compound  symmetry  system  theory  theoretical Eg [eV]  experiment
D0a NbNi3  -  ε_biax = -1.6% in the (010) plane  r2SCAN  0.00  -
Cd4MgSeTe4  R3m  -  PBEsol  0.55  -
CaSeO4  I41/a  -  HSE06  5.63  -
ordered W0.5Mo0.5Ru  P4/mmm  -  HSE06  0.00  -
Nb2S  P4/nmm  under uniaxial strain of +3% in the [110] direction  HSEsol  0.00  -
Hf3NbBi2P2  P3m1  -  PBEsol+DMFT  0.00  -
WC-type NbN  P-6m2  -  HSEsol  0.00  NbN (Fm-3m): band gap 0 eV (a metal, no gap)
Li2InGaSe4  I-4  -  rev-vdW-DF2  1.73  -
In4GeS3  I4/mmm  under uniaxial strain of +2% in the [100] direction  HSE12  0.00  -
PbF4  I41/amd  -  PBEsol  1.71  -
eta-Ti3N2  -  at 5 GPa  HSE12  0.00  -
zincblende CdTe  F-43m  under uniaxial strain of -0.8% in the [110] direction  HSE06  1.48  unstrained CdTe (cubic, F-43m): band gap 1.45 eV
Pb4S2SeTe  P4mm  under uniaxial strain of +1.5% in the [100] direction  HSE06  0.58  -
B3N2P  I-4m2  at 12 GPa  PBEsol  0.98  -
Zr2N2Se  P63/mmc  -  GLLB-SC  1.43  -
Al3AsSb2  P3m1  ε_biax = -1.6% in the (0001) plane  MS0  1.13  -
MoN  P63/mmc  +2.4% (10-10) biaxial strain, out-of-plane dimension fixed  optB88-vdW  0.00  unstrained MoN (hexagonal, ordered, P63mc): band gap 0 eV (a metal, no gap)
Mg2IrAl3  P63/mmc  -  optB86b-vdW  0.00  -
BaAgGe  P-6m2  -  HSE06  0.00  -
zincblende MgTe  -  under uniaxial strain of +1.6% in the [001] direction  HSE06  3.21  unstrained MgTe (F-43m): band gap 3.5 eV (quoted in the Experimental column of Table 1)
Rh  P63/mmc  ε_biax = +1% in the (0001) plane  r2SCAN  0.00  unstrained Rh (phase not stated): band gap 0 eV (a metal, no gap)
MgO  P3m1  -  r2SCANh  5.09  MgO (magnesia, Fm-3m): band gap 7.8 eV
Y2ZnIn  P4/mmm  under uniaxial strain of +1.2% in the [001] direction  HSE06  0.00  -
AcAlF6  R-3m  at 8 GPa  r2SCAN0  11.74  -